Calculated properties

[hybrid DFT (HSE06)] BiO2 in P42/mnm, started as rutile: theoretical bandgap energy = 0.00 eV; vs experimental value: BiO2 (C2/c): band gap 2.0 eV (powder)
[HSE06+D3] C₆H₉BrN₂S₂ in C2/c: theoretical bandgap energy = 3.43 eV
[DD-r2SCANH] Ga₂Sr₃O₆ in R-3c: theoretical bandgap energy = 5.06 eV
[vdW-DF] ZrHf₄S₈Te₂ in C2/m, at p = 0.5 GPa: theoretical bandgap energy = 0.00 eV
[HSEsol] Ir2Pt in P-3m1: theoretical bandgap energy = 0.00 eV
[SOGGA11-X] GaInCdGeN₄ in I-4, uniaxial strain ε = -3% along [100]: theoretical bandgap energy = 3.64 eV
[PBEsol+DMFT] RhCoAgF₆ in P312: theoretical bandgap energy = 1.73 eV
[HISS] 3R-TaSe₂, at p = 4 GPa: theoretical bandgap energy = 0.00 eV; vs experimental value: TaSe2 (R3m) at ambient pressure: band gap 0 eV (a metal, no gap)
[DFT (PBEsol)] PbHg5S6 in P3m1: theoretical bandgap energy = 0.00 eV
[DFT (r2SCAN)] Zr6ZnSb2 in P-62m, at 3 GPa: theoretical bandgap energy = 0.00 eV
[hybrid DFT (HSE06)] ScAgCuAl in F-43m: theoretical bandgap energy = 0.00 eV
[hybrid DFT (HSE06)] SbInF₆ in R-3, (0001)-plane biaxial strain: -0.75% (remark: doubtful: it relaxed to a cell whose proportions differ from the given one's by over 8%): theoretical bandgap energy = 4.21 eV